LaBi (space group Fm-3m) | r2SCAN+rVV10 | bulk elastic modulus: 53 GPa [experiment: bulk modulus = 52 GPa (rock salt (B1), powder, high-pressure synchrotron XRD)]
Heusler MgNi2In (space group Fm-3m), (221) surface, no spin | DFT (r2SCAN) | vacuum work function: 4.0 eV
AsSb3Te3 (space group R3m, rhombohedral) | DFT (r2SCAN) | formation energy from the elements: -0.1 eV per atom
orthorhombic lanthanum indate | DFT (r2SCAN) | formation energy from the elements: -2.8 eV per atom
In2Sn3S7 (space group P21/m) | hybrid DFT (HSE06) | net spin moment: 0.0 Bohr magnetons per atom
DyNi4Th (space group Pmmm, orthorhombic) | DFT (r2SCAN) | formation energy from the elements: -0.4 eV per atom
CaNi2P4 (space group Fddd) | DFT (r2SCAN) | G-modulus: 48 GPa | E-modulus: 125 GPa
Ba3O7RuSn (space group Cmcm, orthorhombic) | DFT (r2SCAN) | net spin moment: 0.0 Bohr magnetons per atom